Calculated properties

Q: What does r2SCAN+rVV10 give for CoCuSnBi(11-20) (space group #156) (4.1 Å film)?
A: The work function φ is 4.36 eV.

Task: estimate the HSE result for Al substituting for Zn (next to 12 Zn) in PdZn7 (space group Fm-3m) (1 in 28) (remark: doubtful).
Answer: ΔE<sub>sub</sub> 0.25 eV

Q: What does r2SCAN+D3(BJ)-ATM+SOC give for Lu<sub>3</sub>Pd<sub>4</sub> (space group #148)?
A: The electronic density of states near the Fermi level (within about 0.4 eV) is 0.444 states/eV per atom.

Q: What does GGA-PBEsol give for Ti substituting for Hf in CuBiHfS4 (space group Imma) (1 in 4)?
A: The computed energy of the lowest unoccupied state relative to the highest occupied state is 0.035 eV.

Q: What does r2SCAN+D3(BJ)-ATM give for Sc<sub>4</sub>AuGa<sub>3</sub>(110) (space group #123) (11.8 Å film) (remark: doubtful: it includes the strain energy of another functional's geometry)?
A: The surface energy γ is 1.40 J/m^2.

Task: estimate the r²SCAN result for Li<sub>2</sub>HgSiSe<sub>4</sub>(100) (space group #121) (11.4 Å film).
Answer: VBM depth below vacuum 5.24 eV

Task: estimate the GGA-PBEsol result for a neutral O vacancy (3-fold site) in La<sub>2</sub>ScPdO<sub>6</sub> (space group #12) (30-atom cell, from the pure elements).
Answer: defect formation enthalpy ΔH<sub>f</sub> 2.42 eV

Q: What does rMS-RPBEl give for a (10-10)-oriented film of BaSr (about 11 Å thick, with Eu for the outermost Ba)?
A: The work function φ is 2.56 eV.

Q: What does HISS give for In<sub>3</sub>Ga<sub>2</sub>As<sub>4</sub>Sb(010) (space group #8) (6.4 Å film)?
A: The computed VBM–CBM gap is 1.11 eV.

Q: What does r²SCAN give for an In atom occupying a vanadium lattice site in Ti<sub>2</sub>VO<sub>6</sub> (space group #21) (1 in 4)?
A: The a is 5.709 angstrom, the unit-cell edge length b is 9.941 angstrom, the lattice constant c is 6.286 angstrom, the ⟨d<sub>NN</sub>⟩ (dopant site, 4-fold coordination) is 2.019 angstrom and the change in cell volume per atom is 2.503 %.

Task: estimate the SevenNet-l3i5 (machine-learned potential) result for an Al atom occupying a Sn lattice site in 312 MAX phase Hf<sub>3</sub>C<sub>2</sub>Sn (1 in 6).
Answer: ΔE<sub>sub</sub> 0.30 eV

Q: What does r2SCAN+rVV10 give for CoNiGe(110) (space group #26) (10.0 Å film)?
A: The computed VBM–CBM gap is 0.00 eV.

Q: What does SCAN+rVV10 give for Pd<sub>4</sub>BiP (space group #8)?
A: The computed VBM–CBM gap is 0.00 eV.

Task: estimate the WC result for a (10-10)-oriented film of MoPd<sub>5</sub> (about 8 Å thick ({11-20} on the underlying hexagonal axes), with Ni for the outermost Pd).
Answer: magnetization M 0.04 μB/atom

Task: estimate the GGA-PBEsol result for a Co atom occupying a Ni lattice site (next to 12 Ni) in Ni<sub>7</sub>Sn (space group #225) (1 in 28).
Answer: a 7.158 angstrom, ⟨d<sub>NN</sub>⟩ (dopant site, 12-fold coordination) 2.521 angstrom and change in cell volume per atom 0.023 %

Task: estimate the GGA-PBEsol result for La<sub>2</sub>NBi (space group #129).
Answer: atomic volume 26.8 Å3/atom

Q: What does AM05 give for SrRuNiO<sub>6</sub> (space group #149)?
A: The electronic density of states near the Fermi level (within about 0.4 eV) is 0.529 states/eV per atom, the electron spin polarization in an energy window around E<sub>F</sub> is 27.42 % and the highest spin moment of any atom is 1.058 μB.

Q: What does r²SCAN give for TiRuO<sub>3</sub>(010) (space group #11) (11.0 Å film)?
A: The surface energy γ is 1.63 J/m^2.

Task: estimate the r²SCAN result for SrYAuSe<sub>2</sub>S (space group #6).
Answer: atomic volume 25.5 Å3/atom

Q: What does r²SCAN give for a neutral Ge self-interstitial in SnGe<sub>5</sub> (space group #4) (24-atom cell, Sn-rich)?
A: The defect formation enthalpy ΔH<sub>f</sub> is 2.10 eV.

Task: estimate the HISS+SOC result for CaTlBr<sub>3</sub> (space group #11).
Answer: computed smallest valence-to-conduction band gap at the same k-point 4.775 eV and directionally averaged hole effective mass (harmonic mean) 1.011 m_0

Task: estimate the BLYP result for CsAlTe<sub>2</sub>(001) (space group #15) (11.9 Å film).
Answer: electron affinity (EA) 1.98 eV

Task: estimate the HSE result for a neutral Cd antisite on the As site in CdSiAs<sub>2</sub> (space group #115) (32-atom cell).
Answer: electronic density of states near the Fermi level (within about 0.4 eV) 0.180 states/eV per atom

Experiment gives Cu2O (Pn-3m) a volume of 12.96 Å³/atom (diffraction).
Task: estimate the HSE result for Cu<sub>2</sub>O (space group #63).
Answer: atomic volume 14.1 Å3/atom

Q: What does HSE give for BeZn<sub>2</sub>Se<sub>2</sub>Te(11-20) (space group #156) (4.0 Å film)?
A: The VBM depth below vacuum is 6.38 eV.

Task: estimate the GGA-PBEsol result for Fe substituting for In in zinc-blende InP (space group F-43m) (1 in 16).
Answer: ΔE<sub>sub</sub> 1.55 eV

Q: What does GGA-PBEsol give for VNi<sub>8</sub>(101) (space group #139) (9.4 Å film)?
A: The magnetization M is 0.17 μB/atom.

Task: estimate the HSE12s result for a 2D slab of SbSeCl (space group #11) (3 layers).
Answer: electron affinity (EA) 4.99 eV

Task: estimate the GGA-PBEsol result for a neutral Ta vacancy in TaW2Mo (space group Immm) (36-atom cell).
Answer: electronic density of states near the Fermi level (within about 0.4 eV) 0.544 states/eV per atom

Q: What does HSE12s give for KLiCrO<sub>4</sub>(100) (space group #82) (11.0 Å film)?
A: The computed VBM–CBM gap is 4.38 eV.

Task: estimate the N12 result for LiScTi<sub>2</sub>O<sub>6</sub> (space group #26) (remark: doubtful).
Answer: CBM effective mass 2.58 m_0

Task: estimate the N12 result for the (10-10) surface of Hf2IrAl3 (space group P63/mmc) (4.5 Å film).
Answer: electronic density of states near the Fermi level (within about 0.2 eV) 1.143 states/eV per atom